[DFT-LDA] Heusler Au2InLu: volume = 19.1 Å^3/atom; vs lab value: volume = 19.84 Å³/atom (diffraction)
[PET-OMat-S (machine-learned potential)] Fe3Ni5Zn2 in P4/mmm, biaxially strained by +0.75% in the (001) plane: strain energy = 0.623 meV/atom, mean biaxial stress (tension positive) = 1.143 GPa
[MACE-MPA-0 (machine-learned potential)] CoGeNi3Si3 in Pm, biaxially strained by +1.2% in the (001) plane: volume = 12.5 Å^3/atom
[CHGNet 0.3.0 (machine-learned potential)] Hg2Na in P6/mmm (remark: without LO-TO splitting): ω_max(Γ) = 51 1/cm
[DFT (PBE)] BiGe2InP4 in I-4, fixed NaBiGe2P4 cell: N(E) within ~0.2 eV of E_F = 0.405 states/eV per atom
[r2SCAN meta-GGA] ordered Al0.5Ga0.5N in P4/mmm, [110] axis strained by +1%, remaining dimensions unchanged: frequency of the lowest Γ-point optical mode (negative values denote imaginary frequencies) = 220.0 1/cm, one-third of the trace of the high-frequency dielectric tensor = 5.961; vs lab value: Al0.5Ga0.5N (alloy, P63mc): electronic permittivity = 4.4 (film, in the basal plane, infrared ellipsometry)
[DFT-LDA] As2Nb in I4/mmm, fixed WAs2 cell: N(E) within ~0.2 eV of E_F = 0.765 states/eV per atom, average band velocity magnitude at E_F = 4.596 10⁵ m/s
[PET-OMat-S (machine-learned potential)] CoP in Fm-3m: ΔE (vs. Pnma phase) = 530.2 meV/atom
[PBE+D3(BJ)] CsSb2Se4 in P-1, under biaxial strain of +3% in the (001) plane, other dimensions fixed: directional harmonic mean hole mass ⟨1/m_h*⟩⁻¹ = 0.829 m0, strain energy = 10.09 meV/atom, mean biaxial stress (tension positive) = 1.581 GPa
[PBEsol+U] rhombohedral BiFeO3 in R3c: maximum atom-resolved spin moment = 4.174 μB; vs lab value: ordered moment = 4.11 μB (rhombohedrally distorted perovskite, single crystal, for Fe)
[SevenNet-l3i5+D3(BJ) (machine-learned potential)] CdInO4Sc in R3m: B_0 = 138 GPa
[GFN1-xTB (tight binding)] ordered W0.5Mo0.5S2, freestanding sheet, -1% in-plane biaxial strain (remark: without LO-TO splitting): ω_max(Γ) = 439 1/cm
[DFT-LDA] MgMnSeTe in Pmm2: m_e* = 0.51 m0
[DFT (PBE)] AlGa2P4Ti in Pm, fixed InGa2AlP4 cell: mean nearest-neighbor separation = 2.425 Å, mean bond length between the Ti site and its 4 nearest neighbours = 2.444 Å
[MACE-MPA-0 (machine-learned potential)] In3O6Sc in Cm: frequency of the lowest Γ-point optical mode (negative values denote imaginary frequencies) = 36.78 1/cm
[DFT-LDA] AgNaO in P-42m: calculated VBM–CBM gap = 0.62 eV
[DFT (PBEsol)] HgI4Li2 in I-4: calculated direct band gap = 2.046 eV
[r2SCAN meta-GGA] InSe in Pnma (remark: doubtful: it includes the strain energy of another functional's geometry): ΔE (vs. Pnnm phase) = 116.3 meV/atom
[DFT-LDA] ordered PtGe0.5Si0.5 in P2_1, fixed Ni2GeSi cell: N(E) within ~0.2 eV of E_F = 0.274 states/eV per atom
[PBE0] wurtzite TeZn in P6_3mc: calculated direct band gap = 2.852 eV; vs lab value: TeZn (P63mc): band gap = 2.3 eV (nanostructure, micro-photoluminescence of single nanowires at room temperature)
[PBE+D3(BJ)] Be3CdO4 in I-42m: volume = 8.8 Å^3/atom
[DFT (PBEsol)] CNbSiW in R3m, under biaxial strain of +3.6% in the (0001) plane, other dimensions fixed: N(E) within ~0.2 eV of E_F = 0.784 states/eV per atom, average band velocity magnitude at E_F = 3.786 10⁵ m/s, strain energy = 44.58 meV/atom, mean biaxial stress (tension positive) = 13.88 GPa
[rSCAN] La2NbO6Zn in P4/mmm: calculated VBM–CBM gap = 0.00 eV
[HSE06@PBE] As2S3, freestanding sheet, fixed As2Se3 cell: CBM depth below vacuum = 4.78 eV
[DFT (PBE)] In2N7Sc5 in I4/mmm, biaxially strained by -1% in the (110) plane: strain energy = 2.951 meV/atom, mean biaxial stress (tension positive) = -3.837 GPa
[DFT (PBEsol)] CuOSSr in Cmcm (remark: without LO-TO splitting): ω_max(Γ) = 535 1/cm
[HSE03] AlAs3Ga2 in P3m1: calculated direct band gap = 1.532 eV
[HSEsol] ordered MoS1.5Se0.5 in P3m1, uniaxially strained by +1.5% along [1-100]: calculated direct band gap = 1.815 eV
[DFT (PBEsol)] CuMgO2 in P3m1: ρ = 4.579 g/cm³, mean nearest-neighbor separation = 2.013 Å, lattice constant a = 3.498 Å, unit-cell parameter c = 12.31 Å, mean bond length between the Cu site and its 4 nearest neighbours = 2.021 Å
[DFT-LDA] PtTe2 in P-3m1: DOS at E_F = 0.454 states/eV per atom
[DFT (PBE)] Ca2O6SSe in Pmn2_1, biaxially strained by +2.4% in the (001) plane: longest center-to-vertex distance in the Se coordination polyhedron = 1.730 Å, lattice strain Δd/d_0 of the (001) planes = -2.713 %
[vdW-DF] Ba2CaO6W in I4/m, biaxially strained by -1.5% in the (110) plane: calculated direct band gap = 2.824 eV; vs lab value: unstrained Ba2CaO6W (I4/m): optical gap = 3.6 eV (at room temperature, from the onset of optical absorption)